Simulation summary

1. fcc Ca, at 1.5 gigapascals: PET-OMAD-S (machine-learned potential) longitudinal acoustic velocity (polycrystalline average) 4.376 km s⁻¹, aggregate shear-wave velocity V_S 2.275 km s⁻¹, θ_D^el 226.3 K [experiment: Ca (Fm-3m) at ambient pressure: longitudinal speed of sound 4.39 km/s, Debye temperature 229 K (calorimetric, low-temperature limit); Ca (fcc (A1), Fm-3m) at ambient pressure: transverse speed of sound 2210 m/s, or 2.21 km/s (348 K)]
2. rock-salt MgO, [001]–[110] shear strain: +1.12%: PBEsol longitudinal acoustic velocity (polycrystalline average) 9.523 km s⁻¹, aggregate shear-wave velocity V_S 5.912 km s⁻¹, θ_D^el 920.4 K [experiment: unstrained MgO (Fm-3m): transverse speed of sound 6.041 km/s; unstrained MgO (periclase, Fm-3m): Debye temperature 946 K (single crystal); unstrained MgO (rock salt, Fm-3m): longitudinal speed of sound 9.699 km/s (298 K, Hill average of single-crystal elastic constants, ultrasonic pulse)]
3. TeZn (F4̄3m), (001) in-plane biaxial strain of -3.6%: PBEsol longitudinal acoustic velocity (polycrystalline average) 3.924 km s⁻¹, aggregate shear-wave velocity V_S 1.987 km s⁻¹, θ_D^el 221.1 K [experiment: unstrained TeZn (F-43m): longitudinal speed of sound 3.8 km/s (298 K); unstrained TeZn (cubic, F-43m): Debye temperature 225 K (single crystal)]
4. zinc-blende InSb (F4̄3m), at 2 gigapascals: PBEsol longitudinal acoustic velocity (polycrystalline average) 3.670 km s⁻¹, aggregate shear-wave velocity V_S 1.875 km s⁻¹, θ_D^el 194.5 K [experiment: InSb (F-43m) at ambient pressure: longitudinal speed of sound 3.66 km/s (298 K), transverse speed of sound 1.91 km/s (293 K), Debye temperature 202 K]
5. rock-salt CaSe (Fm-3m), +3% uniaxial strain along [001]: PBEsol longitudinal acoustic velocity (polycrystalline average) 4.890 km s⁻¹, aggregate shear-wave velocity V_S 2.941 km s⁻¹, θ_D^el 328.0 K
6. δ-AlHO₂ (Pmn2₁), (001) in-plane biaxial strain of -1.5%: PBEsol longitudinal acoustic velocity (polycrystalline average) 10.65 km s⁻¹, aggregate shear-wave velocity V_S 6.654 km s⁻¹, θ_D^el 1152 K [experiment: unstrained AlHO2 (Pmn21): longitudinal speed of sound 10.04 km/s (single crystal, 295 K, Brillouin scattering), transverse speed of sound 6.41 km/s (single crystal, 295 K, Brillouin scattering)]
7. A15 IrV₃: PET-OMAD-S (machine-learned potential) longitudinal acoustic velocity (polycrystalline average) 5.945 km s⁻¹, aggregate shear-wave velocity V_S 3.201 km s⁻¹, θ_D^el 450.1 K [experiment: Debye temperature 460 K (calorimetric, specific heat)]
8. AlInSb₂ (P4̄m2): PBEsol longitudinal acoustic velocity (polycrystalline average) 4.022 km s⁻¹, aggregate shear-wave velocity V_S 2.214 km s⁻¹, θ_D^el 231.8 K
9. Pt₆SnZn (Fm3̄m): PBEsol longitudinal acoustic velocity (polycrystalline average) 4.330 km s⁻¹, aggregate shear-wave velocity V_S 2.080 km s⁻¹, θ_D^el 280.3 K
10. Cr3Si-type Mo₃Si: PBEsol longitudinal acoustic velocity (polycrystalline average) 7.098 km s⁻¹, aggregate shear-wave velocity V_S 3.946 km s⁻¹, θ_D^el 538.1 K [experiment: Debye temperature 560 K (polycrystal, calorimetric, low-temperature specific heat)]
11. rock-salt CZr (Fm3̄m), at 16 gigapascals: PET-OMAD-S (machine-learned potential) longitudinal acoustic velocity (polycrystalline average) 8.353 km s⁻¹, aggregate shear-wave velocity V_S 4.822 km s⁻¹, θ_D^el 698.2 K [experiment: CZr (Fm-3m) at ambient pressure: longitudinal speed of sound 8.24 km/s (298 K), Debye temperature 700 K (from elastic constants, per gram-atom of alloy)]
12. CsCl-type HfRu: SevenNet-0 (machine-learned potential) longitudinal acoustic velocity (polycrystalline average) 4.189 km s⁻¹, aggregate shear-wave velocity V_S 1.419 km s⁻¹, θ_D^el 186.4 K